{"compound": "tetragonal AgIn3P2Te2", "space_group": "P-4m2, #115", "method": "G0W0 with spin-orbit coupling", "theoretical electronic band gap [eV]": 0.60}
{"compound": "monoclinic germanium monophosphide", "experiment": "band gap 0.9 eV", "method": "HSE06", "theoretical direct gap E_g^dir [eV]": 1.34, "theoretical band gap in the presence of spin-orbit coupling [eV]": 1.11}
{"compound": "monoclinic Y2Zr2N3", "space_group": "C2/m, #12", "method": "r2SCAN", "elongation of the crystal's equilibrium form": 1.18, "equilibrium morphology flatness": 1, "Wulff area ratio A_{hkl}/A_total for the dominant form [%]": 67, "weighted surface energy of the Wulff shape [J/m²]": 1.396, "formation energy of a 5-nanometer particle [eV atom⁻¹]": -1.477, "equilibrium crystal shape (ECS) sphericity Ψ": 0.83}
{"compound": "orthorhombic Ti6Ge5", "space_group": "Ibam, #72", "method": "r2SCAN", "theoretical density [g/cc]": 6.19, "formation energy with respect to competing phases [meV per atom]": 15, "cohesion energy [eV atom⁻¹]": 5.03, "DOS at E_F [per eV per atom]": 0.85}
{"compound": "triclinic KSr2Si4O10F", "space_group": "P-1, #2", "method": "HSE06", "theoretical electronic band gap [eV]": 6.61}
{"compound": "hexagonal Hf2InN", "space_group": "P6_3/mmc, #194", "method": "LDA", "heat of formation [eV atom⁻¹]": -1.26}
{"compound": "tetragonal BiCu3Se4", "space_group": "I-42m, #121", "method": "HSE06", "theoretical density [g/cc]": 6.30, "formation energy with respect to competing phases [meV per atom]": 41}
{"compound": "Ba5Sb3", "space_group": "P63/mcm", "system": "(0001) surface", "method": "r2SCAN", "specific surface energy [J/m²]": 0.41}
{"compound": "orthorhombic La2AgN", "space_group": "Cmcm, #63", "system": "(011) surface plane", "method": "r2SCAN", "specific surface energy [J/m²]": 0.85}
{"compound": "trigonal Zr3Te2S4", "space_group": "P-3m1, #164", "system": "(0001) surface plane, slab: large", "method": "the study of adsorption in HSE06 (starting from r2SCAN+rVV10's structures)", "E_ad of H using HSE06 [eV]": 0.98}
{"compound": "monoclinic Cu16Hg7ReSi8Te24S8", "space_group": "Cm, #8", "method": "r2SCAN", "theoretical density [g/cc]": 6.27, "formation energy with respect to competing phases [meV per atom]": 105, "cohesion energy [eV atom⁻¹]": 3.11, "DOS at E_F [per eV per atom]": 0.04}
{"compound": "tetragonal dizinc titanate", "space_group": "I-42d, #122", "experiment": "Zn2TiO4 (P4322): volume 10.81 Å³/atom (diffraction)", "method": "r2SCAN", "V/N [Å3/atom]": 12.5}
{"compound": "trigonal YGaI", "space_group": "P-3m1, #164", "system": "(0001) surface plane", "method": "r2SCAN+rVV10", "specific surface energy [J/m²]": 0.12}
{"compound": "tetragonal Mg4Hg3PbSi8P16", "space_group": "I-4, #82", "method": "r2SCANh", "theoretical density [g/cc]": 3.96, "formation energy with respect to competing phases [meV per atom]": 40}
{"compound": "tetragonal Ti2Si", "space_group": "I4/mcm, #140", "system": "(211) surface plane", "method": "PBEsol", "E_vac − E_F [eV]": 4.25}
{"compound": "tetragonal ordered BeGe0.5Si0.5N2", "space_group": "I-4, #82", "method": "r2SCAN", "ionisation energy of a hydrogen-like donor [meV]": 80.9, "effective Bohr radius of a hydrogenic donor [Å]": 10.1, "static dielectric constant for point-charge screening": 8.8}
{"compound": "tetragonal La5IrSe4", "space_group": "I4/m, #87", "system": "(001) surface plane", "method": "r2SCAN", "E_vac − E_F [eV]": 2.80}
{"compound": "triclinic MnZr7Mo8O32", "space_group": "P1, #1", "method": "r2SCAN+U", "theoretical density [g/cc]": 6.35, "formation energy with respect to competing phases [meV per atom]": 78}
{"compound": "triclinic CeHf7O16", "space_group": "P-1, #2", "method": "HSE06", "theoretical band gap in the presence of spin-orbit coupling [eV]": 3.74}
{"compound": "6H-carborundum", "system": "Mg atom occupying a Si lattice site", "method": "r2SCAN, against HSE06's band edges", "min(E_T − E_V, E_C − E_T) for the deepest defect level [eV]": 1.40}
{"compound": "monoclinic Mn3Ga2O8", "space_group": "C2/m, #12", "system": "(100) surface plane", "method": "r2SCAN+U+rVV10", "specific surface energy [J/m²]": 1.34}
{"compound": "NaSH", "space_group": "P21/m", "experiment": "NaSH (rhombohedral, R-3m): density 1.79 g/cm³", "method": "r2SCAN+rVV10", "theoretical density [g/cc]": 1.87, "formation energy with respect to competing phases [meV per atom]": -96, "cohesion energy [eV atom⁻¹]": 3.00}
{"compound": "YIn3N4", "space_group": "Cm", "method": "the study of doping limits (r2SCAN, against HSE06's band edges)", "n-type Fermi-level limit below E_C [eV]": -2.36, "p-type pinning energy relative to the VBM [eV]": 0.57, "higher of the two doping limits, each measured into the gap from its band edge [eV]": 0.57}
{"compound": "α-YDS", "space_group": "P-1, #2", "experiment": "density 4.18 g/cm³ (α, theoretical (X-ray) density)", "method": "r2SCAN", "theoretical density [g/cc]": 4.37, "formation energy with respect to competing phases [meV per atom]": 7, "cohesion energy [eV atom⁻¹]": 6.90}
{"compound": "MgMnF5", "space_group": "P-1", "method": "r2SCAN+rVV10", "modulus of rigidity [GPa]": 38, "Young's modulus (Y) [GPa]": 95}
{"compound": "Ni7Si16As", "space_group": "Fm-3m", "method": "r2SCAN", "modulus of rigidity [GPa]": 28, "Young's modulus (Y) [GPa]": 79}
{"compound": "tetragonal Cu2GaBS4", "space_group": "I-4, #82", "method": "DD-r2SCANH with spin-orbit coupling", "minimum direct energy gap less the fundamental gap with the dielectric-dependent hybrid DD-r²SCANH [eV]": 0.00}
{"compound": "triclinic RhSb7Te16F48", "space_group": "P1, #1", "method": "r2SCAN+rVV10", "modulus of rigidity [GPa]": 9, "Young's modulus (Y) [GPa]": 23}
{"compound": "tetragonal ZnGaAlS4", "space_group": "I-4, #82", "system": "(100) surface plane", "method": "r2SCAN+rVV10", "IP [eV]": 6.55}
{"compound": "rhombohedral Al8BC5", "space_group": "R-3m, #166", "method": "r2SCAN", "heat of formation [eV atom⁻¹]": -0.15}
{"compound": "orthorhombic Tl5Nb2S4Br9", "space_group": "Immm, #71", "method": "r2SCAN+rVV10", "heat of formation [eV atom⁻¹]": -0.98}
{"compound": "eta-Hf3N2", "space_group": "R-3m, #166", "method": "PBEsol", "total magnetic moment per atom [Bohr magnetons per atom]": 0.00}